With GGA-PBEsol, we obtain for titanium lead silicide (Ti$_{10}$PbSi) in #12 (remark: doubtful: it relaxed to a cell whose proportions differ from the given one's by over 8%) an atomic volume of 17 Å3/atom. In the lab, Pd3Sn (Pm-3m) shows a volume of 15.71 Å³/atom (diffraction). Calculations on Pd3Sn in I4/mmm with GGA-PBEsol yield an atomic volume of 16 Å3/atom. Calculations on Ir2CoNi in C2/m (+0.75% uniaxial strain along [100]) with r²SCAN yield an atomic volume of 13 Å3/atom. Experimentally, unstrained ZrGeO4 (I41/a) has a volume of 10.41 Å³/atom (diffraction). With HSE, we obtain for ZrGeO$_4$ in #65 (+1.6% biaxial strain in the (010) plane) an atomic volume of 11 Å3/atom. With MACE-MPA-0 (machine-learned potential), we obtain for hafnium tantalum nitride (Hf$_3$TaN$_4$) in #25 an atomic volume of 11 Å3/atom. With TM, we obtain for intermetallic Pt$_2$AgAu$_5$ in #139 (-3% uniaxial strain along [110]) an atomic volume of 16 Å3/atom. In experiments on unstrained AgTaO3 (R3c), the volume is 12.10 Å³/atom (diffraction). With GGA-PBEsol, we obtain for silver tantalum oxide (AgTaO$_3$) in #12 (-1.6% biaxial strain in the (010) plane) an atomic volume of 14 Å3/atom. Calculations on Cd5S2Te3 in I-4m2 with PBEsol+D3(BJ) yield an atomic volume of 29 Å3/atom. Measurements on unstrained GaCuS2 (I-42d) find a volume of 18.72 Å³/atom (diffraction). With HISS+SOC, we obtain for chalcopyrite GaCuS$_2$ in #122 (-2% uniaxial strain along [110]) an atomic volume of 19 Å3/atom. With GGA-PBEsol, we obtain for Sr4GeTeI2 in P2/m (+1.5% uniaxial strain along [100]) an atomic volume of 37 Å3/atom. Calculations on PbRb$_2$Se$_2$O$_8$ in #166 with MACE-MPA-0 (machine-learned potential) yield an atomic volume of 18 Å3/atom. With SevenNet-l3i5 (machine-learned potential), we obtain for magnesium scandium tungsten oxide (Mg$_2$ScWO$_6$) in #12 an atomic volume of 12 Å3/atom. Calculations on Mo2C in P-31m with r²SCAN yield an atomic volume of 12 Å3/atom. Calculations on scandium cobalt carbide (ScCoC$_2$) in #38 with r²SCAN yield an atomic volume of 10 Å3/atom. With GGA-PBEsol, we obtain for Zr$_2$La$_2$O$_5$Te$_2$ in #139 (at 9 GPa) an atomic volume of 18 Å3/atom. Calculations on arsenopyrite-type IrN$_2$ (+2.4% biaxial strain in the (010) plane) with HSE yield an atomic volume of 9 Å3/atom. With WC, we obtain for BaSrSn2Te4 in P2/m an atomic volume of 36 Å3/atom. With GGA-PBEsol, we obtain for magnesium cadmium zinc selenide (MgCd$_3$Zn$_2$Se$_6$) in #156 an atomic volume of 26 Å3/atom. With r²SCAN, we obtain for Al$_8$Sb$_5$As$_3$ in #146 an atomic volume of 25 Å3/atom. In experiments on SrCN2 (R-3m) at ambient pressure, the volume is 17.12 Å³/atom (293 K, diffraction). Calculations on beta-SrCN$_2$ in #166 (at 2 GPa) with TPSS yield an atomic volume of 17 Å3/atom. Calculations on Sn$_2$S$_2$SeTe in #156 (-1% uniaxial strain along [1-100]) with r²SCAN+D3(BJ) yield an atomic volume of 26 Å3/atom. Measurements on unstrained AgAlSe2 (I-42d) find a volume of 23.83 Å³/atom (diffraction). With r²SCAN, we obtain for AgAlSe2 in P3m1 (+0.75% uniaxial strain along [1-100]) an atomic volume of 21 Å3/atom. With rev-vdW-DF2, we obtain for intermetallic PtIr$_2$Cu$_3$ in #187 (+0.75% biaxial strain in the (0001) plane) an atomic volume of 14 Å3/atom. Calculations on mercury tin sulfide (HgSnS) in #156 with r²SCAN yield an atomic volume of 28 Å3/atom.